Calculated properties

- B2 PdCu in #221, Hf at the Cu position (Hf_Cu), dopant: Hf, 6.25%: DFT (r2SCAN) unit-cell parameter a 3.001 angstrom, mean distance between the dopant and its 8 nearest neighbours 2.640 angstrom, relative variation of the volume per atom 1.795 %
- gamma-lithium tetrathiophosphate, Sb at the S position (Sb_S) (site 1 of 3), substitution level 1/16: hybrid DFT (HSE06) unit-cell parameter a 7.616 angstrom, length of lattice vector b 6.764 angstrom, c 6.273 angstrom, avg. dopant–NN distance 2.468 angstrom, relative variation of the volume per atom 2.697 %
- Ba3AlSb2O9 in #164, C at the O position (C_O) (next to 2 Sb), substitution level 1/18: DFT (r2SCAN) unit-cell parameter a 5.724 angstrom, c 7.036 angstrom, mean distance between the dopant and its 2 nearest neighbours 2.013 angstrom, relative variation of the volume per atom -1.170 %
- Y3PdCu2 in P4/mmm: DFT (r2SCAN) unit-cell parameter a 3.474 angstrom, c 10.45 angstrom
- K2NaInAs2 in #15, P at the As position (P_As), substitution level 1/8: hybrid DFT (HSE06) unit-cell parameter a 9.587 angstrom, length of lattice vector b 15.29 angstrom, c 6.781 angstrom, mean distance between the dopant and its 4 nearest neighbours 2.792 angstrom, relative variation of the volume per atom -0.863 %
- GeSb4Se4 in P-3m1, In substituting for Ge, 1 in 4: r2SCAN+rVV10 unit-cell parameter a 4.104 angstrom, c 16.73 angstrom, mean distance between the dopant and its 6 nearest neighbours 2.931 angstrom, relative variation of the volume per atom 0.046 %
- CdGa4O7 in #15, Si at the Ga position (Si_Ga) (site 2 of 2), substitution level 1/8: DFT (r2SCAN) unit-cell parameter a 13.07 angstrom, length of lattice vector b 9.143 angstrom, c 5.536 angstrom, mean distance between the dopant and its 4 nearest neighbours 1.650 angstrom, relative variation of the volume per atom -0.139 %
- ZrSnS3Se in #8: r2SCAN+D3(BJ) unit-cell parameter a 24.77 angstrom, length of lattice vector b 3.687 angstrom, c 6.481 angstrom, lattice angle β of the conventional cell 103.7 deg
- Ba2ZnAl in R3m, Ga substituting for Al, 1 in 7: DFT (r2SCAN) unit-cell parameter a 4.547 angstrom, c 27.48 angstrom, mean distance between the dopant and its 3 nearest neighbours 2.620 angstrom, relative variation of the volume per atom -0.392 %
- Sb4Te3 in #166, Bi at the Sb position (Bi_Sb) (6-fold site), substitution level 1/28: DFT (r2SCAN) unit-cell parameter a 4.325 angstrom, c 43.39 angstrom, mean distance between the dopant and its 6 nearest neighbours 3.150 angstrom, relative variation of the volume per atom 0.360 %
- iridium (Ir) in #166: DFT (r2SCAN) unit-cell parameter a 2.720 angstrom, c 20.00 angstrom, density 22.41 g/cm^3, mean nearest-neighbour (NN) spacing 2.707 angstrom, shortest interatomic distance 2.707 angstrom [observed: Ir (fcc, Fm-3m): density = 22.4 g/cm³ (293 K)]
- V4Au2CN in #164, O at the C position (O_C), substitution level 1/4: DFT (r2SCAN) unit-cell parameter a 2.943 angstrom, c 13.09 angstrom, mean distance between the dopant and its 6 nearest neighbours 2.028 angstrom, relative variation of the volume per atom 0.050 %
- Rb2NaHgF6 in #87, Ba at the Rb position (Ba_Rb), substitution level 1/6: DFT-PBEsol unit-cell parameter a 6.255 angstrom, c 8.730 angstrom, mean distance between the dopant and its 12 nearest neighbours 2.996 angstrom, relative variation of the volume per atom 0.499 %
- 2H delafossite copper aluminum dioxide, Ru at the Al position (Ru_Al), dopant: Ru, 25%: DFT (r2SCAN) unit-cell parameter a 2.860 angstrom, c 11.52 angstrom, mean distance between the dopant and its 6 nearest neighbours 2.053 angstrom, relative variation of the volume per atom 3.100 %
- Ta5Nb2MoC8 in #12: DFT (r2SCAN) unit-cell parameter a 10.91 angstrom, length of lattice vector b 6.301 angstrom, c 6.303 angstrom
- zirconium disilicide (ZrSi2) in #11: DFT (r2SCAN) unit-cell parameter a 3.688 angstrom, length of lattice vector b 3.668 angstrom, c 7.654 angstrom, density 4.871 g/cm^3, mean nearest-neighbour (NN) spacing 2.570 angstrom, average distance from Zr to its 10 nearest neighbors 2.814 angstrom [observed: ZrSi2 (phase not stated): density = 4.88 g/cm³ (orthorhombic)]
- ZrPt2Si2 in P4/nmm: DFT-PBEsol unit-cell parameter a 3.880 angstrom, c 10.58 angstrom
- Cd3HgSe2Te2 in #35: DFT (r2SCAN) unit-cell parameter a 8.999 angstrom, length of lattice vector b 9.002 angstrom, c 6.332 angstrom
- CsBi2Br7 in #2: hybrid DFT (HSE06) unit-cell parameter a 7.858 angstrom, length of lattice vector b 9.946 angstrom, c 10.75 angstrom
- LaPdHg in #157, Co at the Pd position (Co_Pd) (next to 6 Hg and 3 La), substitution level 1/9: DFT (r2SCAN) unit-cell parameter a 7.811 angstrom, c 4.034 angstrom, mean distance between the dopant and its 9 nearest neighbours 2.910 angstrom, relative variation of the volume per atom -0.401 %
- Ba5Sn2Bi in #69, Pb at the Bi position (Pb_Bi), substitution level 1/4: DFT (r2SCAN) unit-cell parameter a 12.96 angstrom, length of lattice vector b 12.96 angstrom, c 16.78 angstrom, mean distance between the dopant and its 10 nearest neighbours 3.869 angstrom, relative variation of the volume per atom 0.451 %
- HfZr3Ti4N8 in #160, vanadium at the Ti position (site 3 of 4), dopant: V, 25%: DFT (r2SCAN) unit-cell parameter a 3.117 angstrom, c 60.61 angstrom, mean distance between the dopant and its 6 nearest neighbours 2.130 angstrom, relative variation of the volume per atom -1.052 %
- Ba2Zn4AlSn3 in #115: DFT (r2SCAN) unit-cell parameter a 4.658 angstrom, c 11.36 angstrom
- Y2NiZn in #225: DFT (r2SCAN) unit-cell parameter a 6.929 angstrom
- europium(II) thiosilicate (Eu2SiS4) in #11: DFT-PBEsol unit-cell parameter a 6.445 angstrom, length of lattice vector b 6.428 angstrom, c 7.900 angstrom [observed: a = 6.517, b = 6.595, c = 8.219 Å (diffraction, on the paper's own axes)]
- Hf3TaNi2 in #42: DFT (r2SCAN) unit-cell parameter a 5.095 angstrom, length of lattice vector b 9.023 angstrom, c 8.877 angstrom
- hexagonal GST147 in #164: r2SCAN+rVV10 unit-cell parameter a 4.269 angstrom, c 24.08 angstrom [observed: a = 4.27, c = 23.84 Å (powder, X-ray diffraction)]
- TiNbMoAl in #99, Si at the Al position (Si_Al), substitution level 1/8: DFT (r2SCAN) unit-cell parameter a 3.271 angstrom, c 6.092 angstrom, mean distance between the dopant and its 14 nearest neighbours 2.964 angstrom, relative variation of the volume per atom -0.676 %
- Ti2Te in #139, Zr at the Ti position (Zr_Ti), substitution level 1/18: DFT (r2SCAN) unit-cell parameter a 3.549 angstrom, c 8.817 angstrom, mean distance between the dopant and its 10 nearest neighbours 2.949 angstrom, relative variation of the volume per atom 1.457 %
- K2Pb2Ge2O7 in #147, Ba at the K position (Ba_K), substitution level 1/6: DFT (r2SCAN) unit-cell parameter a 5.789 angstrom, c 7.786 angstrom, mean distance between the dopant and its 6 nearest neighbours 2.767 angstrom, relative variation of the volume per atom -1.500 %
- Rh2Al5 in P63/mmc, Cd substituting for Al (next to 6 Al and 6 Rh), 1 in 20: DFT (r2SCAN) unit-cell parameter a 7.949 angstrom, c 7.892 angstrom, mean distance between the dopant and its 12 nearest neighbours 2.732 angstrom, relative variation of the volume per atom 2.008 %
- nickel(II) aluminate (NiAl2O4) in #141, Ag at the Ni position (Ag_Ni), substitution level 1/4: DFT-PBEsol unit-cell parameter a 5.751 angstrom, c 8.171 angstrom, mean distance between the dopant and its 4 nearest neighbours 2.106 angstrom, relative variation of the volume per atom 2.887 %